First-principles data

[r2SCAN+rVV10] triclinic RbK2As7 (P-1): calculated minimum direct energy gap = 1.61 eV
[r2SCAN+U, with Eu²⁺ and U = 5 eV] fluorite-type europium dichloride: energy position of the first unoccupied 4f state from r²SCAN+U = 12.0 eV, top of the occupied 4f states (r2SCAN+U) = 1.7 eV
[r2SCAN meta-GGA] orthorhombic LiRhTiO4 (Pmc2_1), no spin: average volume per atom = 10.3 Å³ per atom
[r2SCAN meta-GGA] monoclinic Tl2BaF8 (C2/m): average volume per atom = 13.8 Å³ per atom
[r2SCAN+rVV10] monoclinic Mg(SO3F)2·2H2O (P2_1/c): ΔHf = -1.68 eV/atom
[r2SCAN meta-GGA] PtPb2 (Fm-3m): ΔHf = -0.23 eV/atom
[DFT (PBE)] AgInS2 (R32): net spin moment = 0.00 μ_B/atom
[r2SCAN+D4] 2H-molybdenum ditelluride (P6_3/mmc): energy per unit area required to peel a layer from the bulk = 19.8 meV Å⁻², depth of the highest occupied state below the vacuum level in an isolated layer = 5.04 eV, net sheet magnetisation of a free-standing layer = 0 μB per nm², calculated monolayer Eg,dir − Eg = 0.00 eV, calculated bandgap difference ΔEg (isolated layer minus bulk crystal) = 0.24 eV
[optB86b-vdW] monoclinic niobium tetrabromide (C2/m): calculated density = 4.78 g/cc; vs measured: NbBr4 (orthorhombic): density = 4.86 g/cm³ (X-ray density)
[DFT (PBE)] cubic lead(II) selenide (Pm-3m): average volume per atom = 27.1 Å³ per atom; vs measured: PbSe (Fm-3m): volume = 28.67 Å³/atom (298 K, diffraction)
[r2SCAN meta-GGA] monoclinic NiZr2S4 (C2/m): net spin moment = 0.00 μ_B/atom
[r2SCAN+U] CoO2H (Pnnm), no spin: calculated energy band gap = 2.07 eV
[r2SCAN meta-GGA] orthorhombic NaDyTi2O6 (Imm2) (remark: 4f levels left out): calculated energy band gap = 2.74 eV
[r2SCAN meta-GGA] tetragonal GdNiBC (P4/nmm): maximum local magnetic moment = 6.92 Bohr magnetons, saturation magnetic polarisation Js = 1.67 T, absolute spin polarisation at the Fermi level = 30 %, E(lowest non-FM order) − E(FM) = 0.0 meV per magnetic atom
[DFT (PBE)] trigonal K6Te5 (P31m): ΔHf = -0.86 eV/atom
[r2SCAN meta-GGA] tetragonal actinium triiodide (I4/m): average volume per atom = 52.9 Å³ per atom